face-centered cubic platinum was studied in GFN1-xTB (tight binding), where its volume equals 17.3 Å³ per atom. Experiment gives Pt (Fm-3m) a volume of 15.08 Å³/atom (diffraction).

3R-tungsten(IV) sulfide (shear strain of +2.4% between the [1-100] and [0001] directions) was studied in GW (G0W0@PBEsol), where its theoretical band gap equals 1.35 eV. In the lab, unstrained WS2 (3R, R3m) shows an optical gap of 2.07 eV.

Within PBE, gupeiite (triiron silicide) is found to have a volume of 11.0 Å³ per atom. When it is measured, the volume is 11.24 Å³/atom (diffraction).

Cu3Au-type MnNi₃ was studied in PBEsol, where its density of states within about 0.2 eV of the Fermi level equals 1.141 states/eV per atom, its mean Fermi velocity equals 2.193 10⁵ m/s, its spin polarisation near the Fermi level equals 12.26 %, its shear modulus (Hill average) equals 106.2 GPa, its Young's modulus (Hill average) equals 271.3 GPa and its elastic constant C11 equals 289.3 GPa.

Within r2SCAN+D3(BJ), Se (P21/c) (-1% biaxial strain in the (001) plane) is found to have a volume of 30.1 Å³ per atom. Experimentally, unstrained Se (P21/c) has a volume of 29.81 Å³/atom (299 K, diffraction).

Within PBEsol, rhombohedral HfTiCN (R3m, rhombohedral) is found to have a density of states within about 0.2 eV of the Fermi level of 0.296 states/eV per atom and a mean Fermi velocity of 6.701 10⁵ m/s.

zinc-blende GaN (F-43m) was studied in PBEsol, where its lattice constant a equals 4.496 Å, its density equals 6.117 g/cm³ and its mean distance to the nearest neighbour equals 1.947 Å. When it is measured, a = 4.53 Å (zincblende) and the density is 6.095 g/cm³ (zincblende).

orthorhombic In₂CuAg (Pmmm, orthorhombic) was studied in PBEsol (remark: without LO-TO splitting), where its highest zone-center phonon frequency equals 141 cm⁻¹.